DFT results

As measured, ZnTe (F-43m) has a band gap of 2.3 eV (bulk). With v2-sregTM, we obtain for zinc telluride (ZnTe) a computed minimum vertical band gap of 1.631 eV. As measured, Al0.75Ga0.25N (alloy, wurtzite, P63mc) has a band gap of 5.25 eV (film, 300 K, deep-UV photoluminescence). Calculations on GaAl3N4 (R3m) (-2% biaxial strain in the (0001) plane) with BEEF-vdW yield a computed minimum vertical band gap of 3.161 eV.